DFT results

crystal; space group; system; theory; remark; result; experimental value
BaSi; -; (001)-oriented slab, about 10 Å thick, with Ca for the outermost Ba; GGA-PBEsol; -; "⟨dNN⟩ 2.824 angstrom; height difference Δz between the highest and lowest atoms 8.292 angstrom; first-neighbor distance from a substitutional site to the film's host atoms 3.126 angstrom"; -
vacancy-ordered double perovskite PtCs₂I₆; -; -; DFT-LDA; doubtful: the gap is so narrow that the bands may be crossed or inverted; computed band gap 0.10 eV; band gap 1.3 eV (powder, experimental gap)
InNaSe₂; R-3m; Cuᵢ×, 28-atom cell, from the pure elements; PW91; doubtful: it includes the strain energy of another functional's geometry; defect formation enthalpy ΔHf 1.19 eV; -
double perovskite MoCaBa₂O₆; -; (110) slab, 8.8 Å film; GGA-PBEsol; -; electron affinity 3.28 eV; -
Al₂Ga₅InP₆Sb₂; Fmm2; -; PET-OMat-S (machine-learned potential); -; volume per atom 23.6 Å³ per atom; -
RbCsH₂; R-3m; (11-20) slab, 10.7 Å film; revTPSS; -; computed band gap 2.50 eV; -
SnSSe; -; V_S× in a sheet, 36-atom cell; GGA-PBE; -; "computed maximum gap around the Fermi energy 0.328 eV; computed E_LUMO − E_HOMO 0.328 eV"; -
CuPtTeS; I-4m2; -; SevenNet-l3i5 (machine-learned potential); doubtful: the cell and its end members may not have kept one structure; energy of mixing ΔE_mix (reference states: PtCuTe₂ and PtCuS₂, both in space group P4/mmm) 37.77 meV/atom; -
moganite (SiO2); C2/c; (001) surface, 10.3 Å film; GGA-PBEsol; -; specific surface energy 2.20 J m-2; SiO2 (phase not stated): mean surface energy 0.307 J/m² (silica)
In3Al3PAs5; P3m1; Fe substituting for Al (site 2 of 3), 1 in 9; GGA-PBE; doubtful: the moment doesn't fit the electron count, so bands are partly filled on this k-mesh; "cell spin magnetic moment 4.557 μ_B; maximum local spin moment 3.295 μ_B"; -
MnCdSe₂; R3m; -; MACE-MPA-0+D3(BJ) (machine-learned potential); -; volume per atom 26.9 Å³ per atom; -
TiNbGe4; F222; (110) surface, 8.6 Å film; r2SCAN meta-GGA; -; vacuum work function 4.08 eV; -
Ge₂STe; Cm; -; PET-OMat-S (machine-learned potential); -; E_f -0.14 eV per atom; -
osbornite (TiN); -; (001) slab, 8.4 Å film; GGA-PBE; doubtful: it includes the strain energy of another functional's geometry; specific surface energy 1.23 J m-2; -
SnO₂; P3₁21; (0001) slab, 6.4 Å film; HSE06@PBE; -; electron affinity 6.48 eV; SnO2 (P42/mnm): electron affinity 4.8 eV
VTiSiGe; Cm; -; PET-OMat-S (machine-learned potential); -; volume per atom 14.8 Å³ per atom; -
Sn₂AgLi₂; -; (001)-oriented slab, about 10 Å thick (on the ordered crystal's own axes); GGA-PBE; doubtful; N(E) within ~0.2 eV of EF 0.524 states/eV per atom; -
Rb4MoSe3S; R3m; -; GGA-PBE; -; E_f -0.83 eV per atom; -
rhombohedral Ca3SiO5; R3m; N substituting for O (site 6 of 9), 1 in 15; r2SCAN meta-GGA; -; substitution energy 5.77 eV; -
NiSBr; Pmmn; nanosheet, 2 layers; rev-vdW-DF2; -; N(E) within ~0.2 eV of EF 0.634 states/eV per atom; -
SnGeS₄; P2/m; -; LDA (VWN); doubtful; direction-averaged hole mass mh (harmonic mean) 0.762 m0; -
rutile VO2; P42/mnm; (001) surface, 5.6 Å film; PET-OMat-S (machine-learned potential); -; specific surface energy 1.23 J m-2; -
GeCSi10; Cm; -; GGA-PBEsol; -; "N(E) within ~0.4 eV of EF 0.082 states/eV per atom; energy of mixing ΔE_mix (reference states: GeSi₅ and CSi₅, both in space group P-1) 14.11 meV/atom"; -
Al2TeSe; R3m; -; PBE+D3(BJ); -; "lattice parameter a 3.901 angstrom; lattice constant c 24.93 angstrom"; -
C54 TiSi₂; Fddd; (100) slab, 4.8 Å film; GGA-PBEsol; -; vacuum work function 3.93 eV; TiSi2 (Fddd): work function 3.95 eV
Cs2ZrI6; Fm-3m; (111) surface, 13.3 Å film; r2SCAN meta-GGA; -; "⟨dNN⟩ 3.139 angstrom; distance between the top and bottom atomic planes of the slab 10.18 angstrom; minimum nearest-neighbour distance 2.861 angstrom"; -
ZrHfCN; R3m; (11-20) slab, 9.7 Å film; rev-vdW-DF2; -; N(E) within ~0.2 eV of EF 0.380 states/eV per atom; -
Ag₃LiCl₄; C2/m; (100) slab, 12.8 Å film; GGA-PBEsol; doubtful: it includes the strain energy of another functional's geometry; specific surface energy 0.22 J m-2; -
Hf₂BiLiO₆; R3; -; LAK; -; electron band mass 0.61 m0; -
ZnPdSc; Cmcm; -; GGA-PBEsol; -; volume per atom 16.7 Å³ per atom; -
Ga₂GeSiO₇; Cm; (010) slab, 8.2 Å film; HSE06@PBE; -; computed lowest direct band-gap energy E_dir 4.769 eV; -
alpha-SnO; P4/nmm; nanosheet, 3 layers; optB88-vdW; -; VBM depth below vacuum 4.41 eV; SnO (P4/nmm): ionisation energy 4.65 eV (film, p-type, measured in air, photoelectron spectroscopy in air)